Within r2SCAN meta-GGA, thulium copper telluride (TmCuTe$_2$) (P2/m, No. 10) is found to have an average volume per atom of 27.4 Å3/atom.
Within r2SCAN0, Na2HfF6 (P-3m1) is found to have an average volume per atom of 14.3 Å3/atom.
Within HSE06 hybrid DFT, Bi2Ge4Te5Se2 (Cm) is found to have a calculated minimum direct band gap of 0.89 eV.
Within r2SCAN meta-GGA, barium rhenium silicide (BaRe$_4$Si$_4$) (I4/m, No. 87) is found to have a net spin moment of 0.00 μB/atom.
Within strained cells' stresses (r2SCAN+rVV10), Pb7Bi4Te11Se2 (C2/m) is found to have a longitudinal modulus used as AMSET input of 61 GPa.
In the lab, BaIrO3 (C2/m) shows a net moment of 0.006 μB/atom (a weak ferromagnet's, saturated only at 20 T, at 5 K). Within r2SCAN meta-GGA, barium iridium oxide (BaIrO$_3$) (C2/c, No. 15) is found to have a highest magnetic moment on any atom of 0.64 μ_B, a μ$_{0M}$ of 0.17 T, a Fermi-level spin polarization magnitude of 76 % and an energy gain of the FM state over the most stable alternative spin configuration of 7 meV per magnetic atom.
Within Meep, on r2SCAN with the gap of HSE06, ZrTiNb$_2$O$_6$N$_2$ (P$\bar{1}$, No. 2) is found to have an efficiency of one zone of a flat lens at a wavelength of 532 nm of 74 %.
Within HSE06 hybrid DFT, ScAsSe$_2$S (P2$_1$/m, No. 11) (remark: or more) is found to have a HSE06 conduction-band effective mass in the heavy-mass direction of 50 mₑ.
intermetallic Cu$_3$Zn$_2$Ga (P3m1, No. 156) was studied in r2SCAN meta-GGA, where its min. plasma freq. over all directions equals 3.87 eV, its ħω_p (largest principal component) equals 4.35 eV, its resistivity–mean free path product equals 28.0 10⁻¹⁶ Ω m², its ρ$_{0λ}$ along the optimal transport axis equals 23.7 10⁻¹⁶ Ω m², its product of bulk resistivity and mean free path along the least favourable axis equals 30.8 10⁻¹⁶ Ω m² and its √⟨v_F²⟩ equals 8.80 10⁵ m/s.
yttrium titanium silicide (YTiSi) (P4/nmm, No. 129) (start: r²SCAN) was studied in G₀W₀@r2SCAN, where its τ$_e$ at 2 eV (G₀W₀) equals 4.5 fs, its G0W0 electron inelastic mean free path at 2 eV equals 1.2 nm, its τ$_h$ at 2 eV (G₀W₀) equals 4.2 fs, its inelastic scattering length of holes at 2 eV in the G0W0 approximation equals 0.9 nm and its G0W0 electron inelastic mean free path at 5 eV equals 0.4 nm.
Experiment gives Nb2S3 (phase not stated) a density of 6 g/cm³ (x-ray). Within HSE06+D3, niobium sulfide (Nb$_2$S$_3$) (R$\bar{3}$m, No. 166) is found to have a density of 5.62 g/cm^3.
MnOs3B8 (P63/mmc) was studied in DFT (PBEsol), where its E$_{form}$ equals -0.32 eV atom⁻¹.
ScCuAl4 (P4/mmm) was studied in DFT (PBEsol), where its intrinsic resistivity at 300 K equals 10.7 μΩ-cm.
Experiment gives Mg2Ga (P-62c) a volume of 20.15 Å³/atom (diffraction). intermetallic Mg$_2$Ga (Pnnm, No. 58) was studied in r2SCAN meta-GGA, where its average volume per atom equals 19.9 Å3/atom.
Within DFT (PBEsol), intermetallic CaZr$_2$NbIn$_2$ (P4/mmm, No. 123) is found to have a density of 6.66 g/cm^3, an energy relative to competing phases of 65 meV/atom and a DOS at E$_F$ of 0.92 per eV per atom.
ruthenium boride (Ru$_7$B$_3$) (P6$_3$mc, No. 186) was studied in r2SCAN meta-GGA, where its net spin moment equals 0.00 μB/atom.